Calculated properties

Crystal; Symmetry; Case; Functional; Result; expt.
Rb4MgP2; R-3m, rhombohedral; -; r2SCAN; lowest optical phonon at the zone centre (negative if imaginary) 37.65 cm⁻¹; -
Ti2PdAl8; P4/mmm; -; PBEsol; "lowest optical phonon at the zone centre (negative if imaginary) 114.1 cm⁻¹; resistivity from phonons at 300 K (in the basal plane) 26.55 μΩ cm; resistivity from phonons at 300 K (along c) 54.23 μΩ cm; electron-phonon coupling constant λ 0.424; electrons' mean free path at 300 K 5.074 nm"; -
TiS; P-62m, hexagonal; -; SevenNet-0 (machine-learned potential); lowest optical phonon at the zone centre (negative if imaginary) -116.1 cm⁻¹; -
HfSc3Co2; Fmm2, orthorhombic; -; HSE06; lowest optical phonon at the zone centre (negative if imaginary) 105.3 cm⁻¹; -
BaSe3; P-421m, tetragonal; uniaxial [100] strain of +3.6%; PBEsol; "lowest optical phonon at the zone centre (negative if imaginary) 55.65 cm⁻¹; mean lattice thermal conductivity at 300 K 0.985 W/(m K); lattice thermal conductivity across the c axis at 300 K 0.980 W/(m K); lattice thermal conductivity along the c axis at 300 K 0.997 W/(m K); mean lattice thermal conductivity at 300 K with a single isotope of each element 0.991 W/(m K)"; unstrained BaSe3 (P-421m): thermal conductivity 1.07 W/(m K) (polycrystal, 295 K, total thermal conductivity of a semiconductor)
KBiF6; P312, trigonal; -; PBEsol; lowest optical phonon at the zone centre (negative if imaginary) 36.74 cm⁻¹; -
Sc2RuNi; P4/mmm; -; SevenNet-0 (machine-learned potential); lowest optical phonon at the zone centre (negative if imaginary) 65.13 cm⁻¹; -
Mo2GaC MAX phase; P63/mmc; -; PBEsol; lowest optical phonon at the zone centre (negative if imaginary) 80.65 cm⁻¹; -